Compound & Symmetry & expt. & Method & Remark & Calculated band gap [eV] \\
\hline
NaLiBa2B12Se2 & C2221 & - & HSE06 & - & 1.0 \\
ordered Cd₀.₈Zn₀.₂O & I4/m & Cd0.8Zn0.2O (alloy, Fm-3m): optical gap 2.52 eV (film, Optical gap) & HSE06 & - & 1.1 \\
BeSiSb₂ & I4̄2d & - & DD-RSH-CAM with spin-orbit coupling & - & 0.7 \\
Bi4Sb2Te3 & P-3m1 & - & HSE06 & - & 0.0 \\
LuScN₂ & R3̄m & - & DD-r2SCANH with spin-orbit coupling & - & 0.7 \\
LaFeSi₂ & Cmcm & - & r2SCAN & - & 0.0 \\
ordered Cu₂Se₀.₃₇₅S₀.₆₂₅ & P2 & - & HSE06 & - & 1.5 \\
Pd₃Au₂Hg₂Cd₄ & Cmmm & - & r2SCAN & - & 0.0 \\
WSi₂N₄ & P6₃/mmc & - & HSE06 & - & 2.6 \\
Sr₁₆PdSn₇O₃₂ & P2/m & - & r2SCANh & - & 3.2 \\
ordered Sn₀.₁₂₅Ge₀.₈₇₅ & I4̄2m & Sn0.125Ge0.875 (alloy, Fd-3m): band gap 0.49 eV (film, 4 K, photoluminescence peak) & HSE06 & - & 0.3 \\
Sr2(AsO4)Cl & Pbcm & - & HSE06 & - & 5.9 \\
ErRh3Si2 & Imma & - & r2SCAN & 4f levels left out & 0.0 \\
Ta₃AuC₂ & P6₃/mmc & - & PBEsol & - & 0.0 \\
GaSI & Pca2₁ & - & HSE06+D3 & - & 3.3 \\
TcO3F & P21/c & - & HSE06 & - & 3.9 \\